Calculated properties

* trigonal Mo2SSeTe2 (space group P3m1, #156): PBE+D3(BJ) a 3.343 angstrom, lattice parameter c 13.01 angstrom
* TaWC (space group P3m1), Si substituting for C, 1 in 9: r²SCAN a 3.125 angstrom, lattice parameter c 4.784 angstrom, mean distance between the dopant and its 6 nearest neighbours 2.350 angstrom, volume change per atom 3.123 %
* monoclinic NbReSi4 (space group C2/m, #12): PBE a 8.561 angstrom, lattice parameter b 3.230 angstrom, lattice parameter c 6.507 angstrom, density 7.806 g/cm^3, avg. NN distance rNN 2.633 angstrom, conventional unit-cell parameter β 112.2 °
* hexagonal MoWN2 (space group P-6m2, #187): r²SCAN a 2.864 angstrom, lattice parameter c 5.748 angstrom, density 12.52 g/cm^3, avg. NN distance rNN 2.174 angstrom, shortest interatomic distance 2.157 angstrom
* H3OCl, S substituting for O in a sheet, 1 in 4: PBE (remark: doubtful) a 4.839 angstrom, lattice parameter b 5.523 angstrom, z_max − z_min of the atomic positions 3.409 angstrom, per-atom area change ΔA/A0 -10.33 %
* orthorhombic InAl2As2Sb (space group Imm2, #44), aluminum-site gallium (next to 4 As), on 1 of 10 sublattice sites: r²SCAN a 4.204 angstrom, lattice parameter b 4.233 angstrom, lattice parameter c 17.97 angstrom, mean distance between the dopant and its 4 nearest neighbours 2.504 angstrom, volume change per atom 0.003 %
* orthorhombic AgCuIn4 (space group Cmme, #67): PBEsol a 5.392 angstrom, lattice parameter b 9.441 angstrom, lattice parameter c 9.630 angstrom, density 8.546 g/cm^3, avg. NN distance rNN 2.786 angstrom, shortest interatomic distance 2.696 angstrom
* MnP-type NiSi (space group Pnma, #62), nickel-site gold, dopant: Au, 25%: PBE a 5.267 angstrom, lattice parameter b 3.502 angstrom, lattice parameter c 5.849 angstrom, mean distance between the dopant and its 10 nearest neighbours 2.658 angstrom, volume change per atom 10.31 %
* rutile MgF2 (space group P42/mnm): PBE a 4.684 angstrom, lattice parameter c 3.084 angstrom, density 3.058 g/cm^3, avg. NN distance rNN 2.010 angstrom, shortest interatomic distance 2.010 angstrom; vs experiment: a = 4.623, c = 3.052 Å (tetragonal, 298 K), density 3.18 g/cm³ (Irtran 1)
* tetragonal ScSi2NbO8 (space group I-4m2, #119), niobium-site tantalum, on 1 of 4 sublattice sites: r²SCAN a 6.495 angstrom, lattice parameter c 5.921 angstrom, mean distance between the dopant and its 8 nearest neighbours 2.115 angstrom, volume change per atom -0.026 %
* rhombohedral SnGe5N8 (space group R-3m, #166), nitrogen-site oxygen (next to 4 Ge), on 1 of 16 sublattice sites: PBEsol a 5.919 angstrom, lattice parameter c 14.75 angstrom, mean distance between the dopant and its 4 nearest neighbours 2.115 angstrom, volume change per atom 1.436 %
* orthorhombic MgSnGeO5 (space group Amm2, #38): r²SCAN a 9.958 angstrom, lattice parameter b 3.800 angstrom, lattice parameter c 9.980 angstrom, density 5.200 g/cm^3, avg. NN distance rNN 1.931 angstrom, average nearest-neighbor distance around Ge (CN = 6) 1.943 angstrom
* tetragonal SiGe (space group I-4m2, #119): PBEsol a 3.931 angstrom, lattice parameter c 16.65 angstrom, density 3.899 g/cm^3, avg. NN distance rNN 2.396 angstrom, closest contact distance among atoms other than hydrogen 2.374 angstrom
* RbCOF3 (space group P21/c), N substituting for O, 1 in 4: r²SCAN a 5.838 angstrom, lattice parameter b 7.383 angstrom, lattice parameter c 8.744 angstrom, average distance from the dopant site to its nearest neighbor 1.304 angstrom, volume change per atom 1.465 %
* chalcopyrite CuGaSe2 (space group I-42d, #122): PBEsol a 5.569 angstrom, lattice parameter c 11.07 angstrom, density 5.631 g/cm^3, avg. NN distance rNN 2.394 angstrom, shortest interatomic distance 2.381 angstrom; vs experiment: a = 5.6 Å (experimental value quoted from Hahn et al.), density 5.56 g/cm³ (chalcopyrite)
* β-SiC: PBEsol a 4.356 angstrom, density 3.222 g/cm^3, avg. NN distance rNN 1.886 angstrom, average nearest-neighbor distance around C (CN = 4) 1.886 angstrom; vs experiment: a = 4.348 Å (β (sphalerite), 298 K), density 3.21 g/cm³ (β (3C), 293 K)
* V3CN2 (space group P-3m1): PBE a 2.916 angstrom, lattice parameter c 7.202 angstrom, density 6.039 g/cm^3, avg. NN distance rNN 2.053 angstrom, shortest interatomic distance 2.043 angstrom
* CoNiCu2 (space group Pmm2): PBE a 2.517 angstrom, lattice parameter b 3.557 angstrom, lattice parameter c 10.19 angstrom, density 8.912 g/cm^3, avg. NN distance rNN 2.485 angstrom, average nearest-neighbor distance around Cu (CN = 12) 2.538 angstrom
* cubic Rb2KGaF6, potassium-site sodium, on 1 of 4 sublattice sites: PBE a 8.885 angstrom, mean distance between the dopant and its 6 nearest neighbours 2.456 angstrom, volume change per atom -2.951 %
* LaSi2TaO8 (space group I-4m2): PBEsol a 6.866 angstrom, lattice parameter c 5.977 angstrom, density 5.940 g/cm^3, avg. NN distance rNN 1.743 angstrom, average nearest-neighbor distance around Si (CN = 4) 1.646 angstrom
* ZrSe2, 2D sheet: PBEsol a 3.740 angstrom, avg. NN distance rNN 2.676 angstrom, z_max − z_min of the atomic positions 3.161 angstrom, average nearest-neighbor distance around Se (CN = 3) 2.676 angstrom
* rhombohedral VAl3O6 (space group R3, #146), vanadium-site cadmium, on 1 of 4 sublattice sites: PBE a 4.924 angstrom, lattice parameter c 13.36 angstrom, mean distance between the dopant and its 6 nearest neighbours 2.258 angstrom, volume change per atom 1.669 %
* trigonal Ga6P2As3Sb (space group P3m1, #156), gallium-site zinc (site 1 of 6), on 1 of 18 sublattice sites: PBEsol a 3.969 angstrom, lattice parameter c 19.88 angstrom, mean distance between the dopant and its 4 nearest neighbours 2.422 angstrom, volume change per atom -0.570 %
* rhombohedral Zr2MoRh3 (space group R-3m, #166), zirconium-site niobium, in-plane biaxial strain of -1.5%, (0001) orientation (pseudocubic {111}), 1-in-8 substitution: PBE a 5.265 angstrom, lattice parameter c 12.51 angstrom, mean distance between the dopant and its 16 nearest neighbours 3.074 angstrom, volume change per atom -0.352 %
* monoclinic AlGaN2 (space group Cm, #8), (11-20) biaxial strain, ε∥ = -1%: PBEsol a 5.390 angstrom, lattice parameter b 3.170 angstrom, lattice parameter c 5.042 angstrom
* rhombohedral CdZnO2 (space group R3m, #160), zinc-site magnesium, dopant: Mg, 25%: PBE a 3.424 angstrom, lattice parameter c 17.23 angstrom, mean distance between the dopant and its 4 nearest neighbours 2.029 angstrom, volume change per atom -0.206 %
* β-NaFeO2-type MgSiN2, silicon-site antimony, dopant: Sb, 25%: r²SCAN a 5.506 angstrom, lattice parameter b 6.616 angstrom, lattice parameter c 5.064 angstrom, mean distance between the dopant and its 4 nearest neighbours 2.106 angstrom, volume change per atom 8.992 %
* trigonal Mg2SiO4 (space group P-3m1, #164), magnesium-site sodium (site 1 of 2), dopant: Na, 12.5%: PBEsol a 5.969 angstrom, lattice parameter c 4.863 angstrom, mean distance between the dopant and its 6 nearest neighbours 2.240 angstrom, volume change per atom 2.043 %
* Sc4SSe3Te2, sheet: PBE a 3.911 angstrom, lattice parameter b 6.775 angstrom, z_max − z_min of the atomic positions 6.664 angstrom
* trigonal CdZnSSe (space group P3m1, #156), selenium-site chlorine, 1 in every 9, with -1.5% equibiaxial strain parallel to (0001) in the ordered crystal's frame: LDA a 3.895 angstrom, lattice parameter c 6.798 angstrom, mean distance between the dopant and its 4 nearest neighbours 2.598 angstrom, volume change per atom 0.601 %
* tetragonal Al5P2As3 (space group I-4m2, #119), aluminum-site germanium (next to 4 As), on 1 of 15 sublattice sites: r²SCAN a 3.960 angstrom, lattice parameter c 28.02 angstrom, mean distance between the dopant and its 4 nearest neighbours 2.510 angstrom, volume change per atom 0.412 %
* trigonal Al4TeSe2S (space group P3m1, #156): PBE+D3(BJ) a 3.773 angstrom, lattice parameter c 16.28 angstrom